DFT results

Calculations on SrPd2P2 (P4/mmm) with DFT-LDA yield a V/N of 17.0 Å3/atom. In the lab, SrPd2P2 (I4/mmm) shows a volume of 17.48 Å³/atom (diffraction).
Calculations on Lu2SbTe (P4/mmm, no. 123) with DFT (PBEsol) yield a compression modulus of 72 GPa.
With r2SCAN meta-GGA, we obtain for ScInN2 (R-3m, no. 166) a formation energy from the elements of -1.06 eV/atom.
Calculations on Pt5InP (P4/mmm, no. 123) with OFR2 yield a formation energy from the elements of -0.46 eV/atom.
Calculations on SnMo3S5Te3 (P3m1, no. 156) with rVV10 yield a second-order elastic constant C44 of 8.30 GPa and a Poisson's ratio (Hill) of 0.276.
With HISS, we obtain for Fe2Co (I4/mmm, no. 139) a magnetic moment of 2.65 μB/atom.
With HSE06 hybrid DFT, we obtain for CdZnSi2SbP3 (P1, no. 1) (at p = 2 GPa) a maximum first-shell Si–neighbour separation r_max of 2.518 Å and a volume change of -2.461 %.
With PBEsol+DMFT, we obtain for RuWO5 (Amm2) a largest persistent d-electron local moment in the paramagnet of 0.181 μ_B, a maximum instantaneous local moment of a d shell of 1.544 μ_B and a quasiparticle mass enhancement of 1.190.
Calculations on In2Ga2PAs3 (R3m, no. 160) with optPBE-vdW yield a theoretical energy band gap of 0.00 eV.
With DFT (PBEsol), we obtain for Y3In3Bi2O14 (C2, no. 5) a formation energy from the elements of -2.05 eV/atom.
With MACE-MPA-0 (machine-learned potential), we obtain for VFe2 (I4/mmm, no. 139) (remark: without LO-TO splitting) a highest Γ-point phonon frequency of 220 cm-1.
Calculations on L12 Pt3Sn (Pm-3m, no. 221) (ε_biax = -1% in the (001) plane) with HSE06 hybrid DFT yield a lowest optical phonon frequency at Γ (imaginary shown as negative) of 94.01 cm-1.